Calculated properties

According to PET-OMat-S (machine-learned potential), B4 Nb3 V1 (Pm) has a lowest optical phonon frequency at Γ (imaginary shown as negative) of 205.9 1/cm. At the PBEsol level, Fe3Co2Ni (Cmmm) (+1.5% uniaxial strain along [100]) shows a net spin moment of 2.02 μB/atom. At the HSE06 level, an atomically thin sheet of cadmium(II) bromide (CdBr2) shows a calculated band gap of 4.21 eV. According to SevenNet-l3i5 (machine-learned potential), Hg2GaAlO4 (P-3m1) has a bulk modulus of 128 GPa. At the PBEsol level, Au1 Pt1 (P-6m2) shows a bulk modulus of 226 GPa. Measurements on Nb2O2F3 (C2/c) find a volume of 12.79 Å³/atom (296 K, diffraction). According to PBE, Nb2O2F3 (C2/c) has an atomic volume of 13.1 Å³ per atom. According to SevenNet-l3i5 (machine-learned potential), Au3 Li4 Nb1 O8 (C2/m) has a lowest optical phonon frequency at Γ (imaginary shown as negative) of -134.5 1/cm. According to PBE+D3(BJ), B5 N6 Sc1 (R32) (at 1.5 GPa) has a me* of 0.65 mₑ. In the lab, unstrained WN (P-6m2) shows a volume of 10.23 Å³/atom (diffraction). According to r²SCAN, hexagonal tungsten mononitride (P-6m2) (under biaxial strain of +2.4% in the (0001) plane) has an atomic volume of 10.6 Å³ per atom. At the vdW-DF level, Ba1 Se1 Te1 (Fmmm) shows a directionally averaged hole effective mass (harmonic mean) of 0.510 mₑ. According to PBE0@PBE, Ge3Si3N8 (Pm) (-3% uniaxial strain along [001]) has a calculated band gap of 5.59 eV. According to PBE, CrMoN2 (Cm) (remark: doubtful: it includes the strain energy of another functional's geometry) has a ΔEf of -0.43 eV per atom.